Ni6Al2B (space group Fm-3m) by DFT-PBEsol => average linear CTE at room temperature from full quasi-harmonic PBEsol calculations 10.4 10⁻⁶/K, degree of cancellation of the positive part of the thermal expansion by negative-γ phonon modes at room temperature with the PBEsol functional 0.00 %
double perovskite La2NiTiO6 by DFT-PBEsol => average linear CTE at room temperature from full quasi-harmonic PBEsol calculations 8.0 10⁻⁶/K, degree of cancellation of the positive part of the thermal expansion by negative-γ phonon modes at room temperature with the PBEsol functional 0.00 %
Fe1 Ga2 Zr6 (space group No. 189) by DFT-PBEsol => average linear CTE at room temperature from full quasi-harmonic PBEsol calculations 9.5 10⁻⁶/K, degree of cancellation of the positive part of the thermal expansion by negative-γ phonon modes at room temperature with the PBEsol functional 1 %
ε-iron monosilicide by DFT-PBEsol => average linear CTE at room temperature from full quasi-harmonic PBEsol calculations 7.7 10⁻⁶/K, degree of cancellation of the positive part of the thermal expansion by negative-γ phonon modes at room temperature with the PBEsol functional 0.00 % [experimental value: linear thermal expansion coefficient 15.7 10⁻⁶/K (polycrystal, 273 K, dilatometry)]